DFT results

orthorhombic Pd₃Ag₃Sn₂ [Pmm2, orthorhombic], at the lattice parameters of Ni₃Ag₃Sn₂ / DFT (PBE) / mean density of states in a window of roughly ±0.2 eV centred on E_F 0.382 states/eV per atom
tetragonal TiCo₂Al [P4/mmm, tetragonal] / PBE+D2 / mean density of states in a window of roughly ±0.2 eV centred on E_F 0.547 states/eV per atom / average v_F 2.971 10⁵ m/s / spin polarization near the Fermi level 35.73 % / maximum site-projected spin moment 0.519 Bohr magnetons; vs measured: TiCo2Al (Fm-3m): ordered moment = 0.35 μB (for Co)